Q: What does MACE-MPA-0 (machine-learned potential) give for Zr5Cu3 in P4/mmm (+0.5% biaxial strain in the (001) plane)?
A: The atomic volume is 19.1 Å3/atom.

Task: estimate the PET-MAD-S 1.6+D3(BJ) (machine-learned potential) result for C3H12AlN in R3m (pressure: 3 GPa).
Answer: atomic volume 7.9 Å3/atom

Q: What does GGA-PBEsol give for ZrFeNi6 in P4/mmm?
A: The magnetic moment is 0.57 μB per atom.

Q: What does r²SCAN give for UPtAs2 in P4/nmm (remark: doubtful)?
A: The heat of formation is -0.77 eV per atom.

Q: What does PET-MAD-S 1.6 (machine-learned potential) give for Cu2ZnSnSe2Te2 in C2 (+0.75% uniaxial deformation along [001])?
A: The atomic volume is 25.9 Å3/atom.

Q: What does MACE-MPA-0+D3(BJ) (machine-learned potential) give for BaZrTi2O7 in C2?
A: The heat of formation is -3.28 eV per atom.

Task: estimate the DFT-LDA result for 15R-ZnS in R3m.
Answer: electron effective mass m* 0.17 m₀
Experiment gives ZnS (hexagonal (C6v)) an electron mass of 0.28 m_e (single crystal).

Q: What does TM give for Ca2Fe2Ga2C in C2/m (remark: doubtful: it includes the strain energy of another functional's geometry)?
A: The heat of formation is -0.14 eV per atom.

Task: estimate the OFR2 result for Ni3In2Bi in P6/mmm ((0001) plane strained biaxially by +0.75%).
Answer: calculated E_gap 0.00 eV

Q: What does GGA-PBEsol give for Mn2NiGa3 in P4/mmm?
A: The magnetic moment is 0.74 μB per atom.

Task: estimate the DFT-LDA result for SnGeO4 in Cmmm (+2.4% biaxial strain in the (100) plane, other dimensions held).
Answer: calculated E_gap 0.43 eV

Task: estimate the r2SCAN+D3(BJ) result for SiSb in R3m.
Answer: ρ 4.407 g/cm³, average nearest-neighbor distance 2.466 angstrom, a-axis length 3.977 angstrom, lattice constant c 24.73 angstrom and mean distance d_avg of the 3 nearest atoms from the Sb site 2.593 angstrom

Q: What does r2SCAN+D3(BJ)+SOC give for C8H6N2O2Te4 in P-1?
A: The density of electronic states g(E) within roughly 0.4 eV on either side of the Fermi level is 0.089 states/eV per atom.

Task: estimate the MS-B86bl result for Fe3N2 in I4/mmm (FM).
Answer: atomic volume 9.4 Å3/atom

Q: What does PBE0-1/3 give for stannite Cu2ZnGeSe4 in I-42m (+2.25% biaxial strain in the (110) plane)?
A: The atomic volume is 22.6 Å3/atom.
In the lab, unstrained Cu2ZnGeSe4 (I-42m) shows a volume of 21.73 Å³/atom (diffraction).

Task: estimate the LDA (VWN) result for TaCoNi2 in Amm2 ((001) plane strained biaxially by +3%).
Answer: density of electronic states g(E) within roughly 0.2 eV on either side of the Fermi level 0.468 states/eV per atom

Q: What does HSE give for CrTl in Fd-3m (remark: without LO-TO splitting)?
A: The maximum zone-center phonon frequency (no LO-TO splitting) is 106 cm⁻¹.

Task: estimate the GGA-PBEsol result for TiVGe2 in Pmm2.
Answer: transverse acoustic velocity v_T in polycrystalline form 3.081 km s⁻¹ and Debye temperature from elastic constants 417.6 K

Q: What does GGA-PBEsol give for Pt6AgAu in P4/mmm (+3% biaxial strain in the (001) plane)?
A: The atomic volume is 15.7 Å3/atom.

Q: What does GGA-PBEsol give for WCo4Al5 in P4/mmm?
A: The C13 is 180.4 GPa, the C33 is 190.5 GPa, the C44 is 141.2 GPa, the maximum local spin moment is 0.149 μB, the Poisson's ratio from the Hill-averaged bulk and shear moduli is 0.329 and the longitudinal sound speed in the polycrystalline material is 6.151 km s⁻¹.

Task: estimate the DFT-LDA result for VMnFeZn in F-43m (remark: doubtful: the cell isn't fully relaxed).
Answer: magnetic moment 0.00 μB per atom

Q: What does MACE-MPA-0+D3(BJ) (machine-learned potential) give for barium orthosilicate in P21/m ((100) plane strained biaxially by -3.6%)?
A: The atomic volume is 17.2 Å3/atom.
Measurements on unstrained Ba2SiO4 (Pnma) find a volume of 15.84 Å³/atom (diffraction).

Q: What does MS2 give for WC-type niobium nitride (sheared by +1.5% between the [1-100] and [0001] axes)?
A: The density of electronic states g(E) within roughly 0.2 eV on either side of the Fermi level is 0.092 states/eV per atom.

Task: estimate the RPA@PBEsol result for TiNbCo4 in F-43m (remark: doubtful: it includes the strain energy of another functional's geometry).
Answer: heat of formation -0.17 eV per atom